DFT results

* In2Al4As3Sb3 [P3m1, no. 156], neutral Al-on-Sb antisite defect (site 2 of 3), calculated in a cell of 48 atoms: DFT (PBEsol) (remark: doubtful) net spin moment of the cell 0.127 μB, largest spin moment on one atom 0.015 μB
* W3MoS7Se [Pm, no. 6], neutral W self-interstitial, 24-atom simulation cell, with respect to the elemental phases: DFT (PBEsol) (remark: doubtful: it includes the strain energy of another functional's geometry) formation energy 3.71 eV
* MgZrRh [P4/nmm, no. 129], Pb substitutional on Mg, sublattice concentration 1/18: DFT (LDA) density of states within about 0.4 eV of the Fermi level 0.613 states/eV per atom
* Ac4Cu2Ag2O4SeS3 [Fmm2]: hybrid DFT (HSE06) mean distance from Ag to its 6 nearest neighbours 2.748 Å
* MgCdS2 [P-4m2], Au substituting for Mg, 1 in 8: PBEsol+SOC net spin moment of the cell 0.927 μB, largest spin moment on one atom 0.270 μB, largest orbital moment on one atom, in size 0.194 μB
* MgAl2O4 (magnesium aluminate) [I4_1/amd, no. 141], Cr substitutional on Mg, sublattice concentration 1/4: DFT (PBEsol) substitution energy 4.33 eV
* LiTcF6 [Fm-3m, no. 225], neutral Li-on-Tc antisite defect, calculated in a cell of 32 atoms: DFT (PBEsol) (remark: doubtful: the average over energy may be far from the value at the Fermi level itself, and can even change the other way) density of states within about 0.4 eV of the Fermi level 1.205 states/eV per atom
* Ag4SnSe5, film, in (001) orientation,, t ≈ 8 Å, outermost Sn atoms replaced with Zr: DFT (PBEsol) mean distance to the nearest neighbour 2.654 Å, height between the outermost atoms 5.925 Å, distance from a replaced site to the nearest atom of the rest of the film 2.559 Å
* V2TaNb2C5 [C2/m, no. 12]: DFT (r2SCAN) formation energy -0.63 eV/atom
* Zr3Nb2CN4 [Cm, no. 8], neutral vacant Zr site (site 2 of 3), calculated in a cell of 30 atoms: optB88-vdW density of states within about 0.4 eV of the Fermi level 0.294 states/eV per atom
* Cd4Ge4As3P5 [Cm]: DFT (PBEsol) density 4.889 g/cm³, mean distance to the nearest neighbour 2.392 Å, lattice constant a 14.04 Å, lattice constant b 8.160 Å, lattice constant c 8.108 Å, β of the conventional cell 125.0 °
* Zr3VIn2C2 [P3m1, no. 156], P substitutional on C (next to 3 V and 3 Zr), sublattice concentration 1/8: hybrid DFT (HSE06) spin polarisation near the Fermi level -0.01 %, largest spin moment on one atom 1.703 μB
* Bi2S3 (bismuth sulfide) [P-1, no. 2], neutral vacant Bi site (site 1 of 3), 30-atom host supercell, Bi-rich regime: DFT (PBEsol) formation energy 2.77 eV
* Y2CI2, Hf substitutional on Y in a sheet, sublattice concentration 1/14: DFT (r2SCAN) (remark: doubtful) net spin moment of the cell 0.331 μB, largest spin moment on one atom 0.012 μB
* LaPt4CuGa2 [R-3m]: hybrid DFT (HSE06) (remark: doubtful: it includes the strain energy of another functional's geometry) formation energy -0.86 eV/atom
* SnPtS2Se2 [C2/m, no. 12], ultrathin sheet, 2-layer: mTASK share of 589 nm light that the free film absorbs 0.841 %, share of 193 nm light that the free film absorbs 19.30 %
* Sr2TeI2 [P-3m1, no. 164], Sb substitutional on Te, sublattice concentration 1/7: DFT (LDA) (remark: doubtful: it includes the strain energy of another functional's geometry) substitution energy 2.64 eV
* tetragonal BiOBr [P4/nmm], sheet, 3 layers: DFT (LDA) electron affinity 5.08 eV
* Na3LiWO5 [P-1], neutral Na-on-Li antisite, 40-atom cell: hybrid DFT (HSE06) mean outward shift of the defect site's first shell of neighbours 0.087 Å, largest shift of a host atom 0.128 Å
* PdAu2Cu2Zn2 [C2/m], In substituting for Zn, 1 in 8: DFT (r2SCAN) density of states within about 0.4 eV of the Fermi level 0.287 states/eV per atom
* fergusonite lanthanum niobate [C2/c, no. 15], vanadium substitutional on Nb, sublattice concentration 1/4: hybrid DFT (HSE06) calculated widest gap near the Fermi level 4.854 eV, calculated gap between filled and empty levels 4.854 eV; vs experiment: LaNbO4 (C2/c): optical gap = 4.35 eV (from a fit that allows for excitons, at an unstated temperature, by diffuse reflectance, on a powder)
* Cu2VS4 [P-42m]: MS0 density of states within about 0.4 eV of the Fermi level 0.630 states/eV per atom
* MoAs [P-6m2], (11-20) surface, 5.0 Å film: hybrid DFT (HSE06) (remark: doubtful: it includes the strain energy of another functional's geometry) surface energy 1.63 J/m2
* Sc2Rh4Pt2B [I4/mmm], neutral Pt-on-Rh antisite, 36-atom cell, from the pure elements: r2SCAN+SOC (remark: doubtful: it includes the strain energy of another functional's geometry) formation energy -0.38 eV